First-principles data

BaSrCu2S2F2 (P4mm) by BEEF-vdW => calculated energy gap 1.68 eV
Be2HgZnTe4 (Pmm2) by B1WC => calculated energy gap 1.76 eV
beta-gallium monoselenide, external pressure of 2 GPa by evGW@r2SCAN => calculated energy gap 1.98 eV [experiment: GaSe (P63/mmc) at ambient pressure: band gap 2.0 eV]
KLaIn2Br6 (R3) by HISS+SOC => calculated energy gap 4.27 eV
Li6PN (P-6m2), SL with (m, n) = (1, 1) by PBEsol+D3(BJ) => calculated energy gap 0.32 eV
Cr2SiMoC4 (P3m1) by r²SCAN => calculated energy gap 0.00 eV
magnesium germanium diarsenide (Pna2_1) by r²SCAN => calculated energy gap 1.28 eV
RbNaPtF6 (P312) by GGA-PBEsol => calculated energy gap 2.83 eV